Computed values

With MACE-MPA-0 (machine-learned potential), we obtain for the neutral Sc vacancy (VSc) (site 2 of 2) in orthorhombic In3Sc5N8 in Pmmm (32-atom cell, from the pure elements) a formation energy E_f of 7.43 eV.
With PBEsol, we obtain for rhombohedral InCuAgAu2 in R3m a heat of formation of 0.07 eV/atom.
Calculations on a two-dimensional (2D) nanosheet of monoclinic ThCaI6 in C2/m (3 layers) with HSE06+D3(BJ) yield an electron affinity (EA) of 3.51 eV.
With rMS-RPBEl, we obtain for a (001) film of IrRh2 (about 11 Å thick, with Pt for the outermost Ir) a calculated VBM–CBM gap of 0.00 eV.
Calculations on In4Al4PNAs6 in I-42m with r2SCAN yield a heat of formation of -0.42 eV/atom.
Calculations on the trigonal Mg2SrP2(11-20) surface in P-3m1 (12.8 Å film) with HSE12s yield a VBM depth below vacuum of 4.70 eV.
Calculations on tetragonal SnAl2Ag9 in P4/mmm with WC yield a near-Fermi-level density of states (DOS, window half-width ≈ 0.4 eV) of 0.295 states/eV per atom.
With LDA, we obtain for Ba2Sr2P2O in I4/mmm (remark: without LO-TO splitting) a highest Γ-point phonon frequency of 356 cm⁻¹.
Calculations on the neutral Ti vacancy (VTi) in tetragonal Ir2Ti2La in I4/mmm (25-atom cell, from the pure elements) with HSE06 (remark: doubtful: it includes the strain energy of another functional's geometry) yield a formation energy E_f of 3.19 eV.
With HISS, we obtain for FePt2 in I41/amd a calculated VBM–CBM gap of 0.00 eV.
Calculations on the tetragonal NbNiGe2(100) surface in P4/nmm (11.0 Å film) with PBEsol yield an average nearest-neighbor distance ⟨dNN⟩ of 2.474 angstrom, a film thickness measured between the outermost atomic centers of 9.336 angstrom and a minimum atomic pair distance r_min of 2.282 angstrom.
Calculations on hexagonal HfO (hafnium(II) oxide) in P-62m with r2SCAN+rVV10 yield a near-Fermi-level density of states (DOS, window half-width ≈ 0.4 eV) of 0.039 states/eV per atom.
When YScO3 (amorphous) is measured, the band gap is 6.0 eV (film). Calculations on perovskite yttrium orthoscandate with HSE06 yield a calculated largest spacing between adjacent energy levels near the Fermi level of 6.369 eV and a calculated highest occupied to lowest unoccupied eigenvalue gap of 6.369 eV.
Calculations on Gd incorporated on the Bi sublattice (Gd_Bi) in tetragonal zircon bismuth vanadium tetraoxide (1 in 6) with DD-RSH-CAM yield a calculated largest spacing between adjacent energy levels near the Fermi level of 4.552 eV, a calculated highest occupied to lowest unoccupied eigenvalue gap of 4.552 eV, a net spin magnetization integrated over the cell of 7 μ_B and a maximum site-projected spin moment of 6.951 μ_B.
With r2SCAN, we obtain for S incorporated on the Te sublattice (STe) (3-fold site) in rhombohedral Sb4Te3 in R-3m (16.7% S) a calculated highest occupied to lowest unoccupied eigenvalue gap of 0.017 eV.
Calculations on Ni incorporated on the Pt sublattice (NiPt) (next to 5 Al and 7 Pt) in orthorhombic Al3Pt5 in Pbam (1 in 20) with r2SCAN+rVV10 yield a near-Fermi-level density of states (DOS, window half-width ≈ 0.4 eV) of 0.287 states/eV per atom.
With MACE-MPA-0 (machine-learned potential), we obtain for Ag substituting for Pt (site 2 of 4) in Ti2Pt9Pd in P4/mmm (1 in 18) a substitution energy of 1.24 eV.
When undoped YNbO4 (monoclinic fergusonite, C2/c) is measured, the band gap is 4.55 eV (powder, UV-vis diffuse reflectance). With AM05, we obtain for Au incorporated on the Nb sublattice (AuNb) in fergusonite yttrium orthoniobate in C2/c (1 in 8) a calculated largest spacing between adjacent energy levels near the Fermi level of 1.536 eV and a calculated highest occupied to lowest unoccupied eigenvalue gap of 1.536 eV.
With PBEsol, we obtain for a substitutional Y impurity (YSn) in alpha-elemental tin in Fd-3m (1 in 32) (remark: doubtful) a substitution energy of 0.95 eV.
Calculations on orthorhombic Sn2Ag2Ca in Fmmm with PBEsol yield a near-Fermi-level density of states (DOS, window half-width ≈ 0.4 eV) of 0.360 states/eV per atom.
With PBEsol, we obtain for P incorporated on the S sublattice (PS) in rhombohedral TlGdS2 in R-3m (25% P) (remark: doubtful) a net spin magnetization integrated over the cell of 13.91 μ_B and a maximum site-projected spin moment of 6.919 μ_B.
Calculations on trigonal Al2TaTi5C4 in P-3m1 with r2SCAN yield a near-Fermi-level density of states (DOS, window half-width ≈ 0.4 eV) of 0.329 states/eV per atom.
Calculations on N incorporated on the C sublattice (NC) in rock-salt columbium carbide in Fm-3m (1 in 27) with HSE06 yield a near-Fermi-level density of states (DOS, window half-width ≈ 0.4 eV) of 0.289 states/eV per atom.
With DD-RSH-CAM, we obtain for monoclinic AlScN2 in P2/m a calculated largest spacing between adjacent energy levels near the Fermi level of 2.334 eV and a calculated highest occupied to lowest unoccupied eigenvalue gap of 2.334 eV.